Computed values

When BiSbSTe2 in Cm, monoclinic (-2% uniaxial strain along [010]) is calculated with PET-OMAD-S+D3(BJ) (machine-learned potential), the elastic strain energy is 1.492 meV atom⁻¹ and the uniaxial stress (+ tensile, − compressive) is -0.868 GPa. When BaC2 in C2/m, monoclinic is calculated with DFT-PBEsol (remark: without LO-TO splitting), the ω_max(Γ) is 1858 cm⁻¹. Measurements on BaC2 (I4/mmm) find a highest zone-centre phonon of 1831 cm⁻¹ (powder, Raman).